First-principles data

Task: estimate the r²SCAN result for hexagonal Ta₅Al₃C in P6₃/mcm.
Answer: formation energy -0.41 eV/atom

Q: What does r²SCAN give for the (001) surface of Mg2Ag5Sn in P4/mmm?
A: The adsorption energy of H2O by r2SCAN is -0.76 eV, the adsorption energy of NH3 by r2SCAN is -0.93 eV and the adsorption energy of H2O less that of NH3 by r2SCAN is 0.17 eV.

Task: estimate the r²SCAN result for tetragonal BaZnAsF (102) in P4/nmm (remark: on (102), next to As and Zn).
Answer: barrier to splitting adsorbed H2 in r2SCAN 1.04 eV, barrier to splitting gaseous H2 in r2SCAN 0.948 eV, energy of H2's fragments side by side in r2SCAN 0.69 eV and transition-state energy for splitting H2 in r2SCAN 0.95 eV

Task: estimate the r²SCAN+rVV10 result for rhombohedral magnesium thioaluminate (MgAl₂S₄) in R3̄m.
Answer: volume 20.5 Å³/atom
As measured, MgAl2S4 (Pnma) has a volume of 19.10 Å³/atom (diffraction).

Task: estimate the HSE result for monoclinic AgZnGaTe₃ in Cc.
Answer: computed band gap 1.11 eV

Q: What does G0W0@r²SCAN, with the vacuum from r²SCAN give for the (010) surface of MgAl2GeN4 in Pmn21 (remark: about 0.4 eV less on a face of like energy)?
A: The ionisation energy by G0W0 at the most stable face is 7.09 eV and the electron affinity by G0W0 at the most stable face is 1.61 eV.

Q: What does r²SCAN give for the neutral point defect V_Ba in brownmillerite barium indium oxide (in the barium-rich limit)?
A: The formation energy is 8.14 eV.

Q: What does r²SCAN give for orthorhombic aluminium tantalate (AlTaO₄) in Pbcn?
A: The computed band gap is 3.88 eV.

Task: estimate the r²SCAN result for tetragonal ErPt₂Si₂ (101) in I4/mmm.
Answer: work function 3.57 eV

Task: estimate the r²SCAN result for triclinic CaMg₈Hg₃Se₁₂ (111) in P1.
Answer: surface energy 0.55 J/m2

Task: estimate the r²SCAN result for cubic Zr₆Cu₇Zn₁₆ (100) in Fm3̄m (remark: on (100), with the saddle 0.18 eV below the gas).
Answer: barrier to splitting gaseous NH3 in r2SCAN 0.00 eV

Task: estimate the r²SCAN result for tetragonal ScGeSe in P4/nmm.
Answer: formation energy -1.17 eV/atom

Q: What does r²SCAN give for half-Heusler LiMgSb in F4̄3m?
A: The volume is 24.3 Å³/atom.

Q: What does r²SCAN give for orthorhombic LuOsB₂ (210) in Pnma?
A: The work function is 4.19 eV.

Q: What does r²SCAN give for rhombohedral K₃BaPt₈ in R3m?
A: The formation energy is -0.47 eV/atom.

Q: What does r²SCAN+rVV10 give for cubic Ga₄As₃P in P4̄3m?
A: The formation energy is -0.45 eV/atom.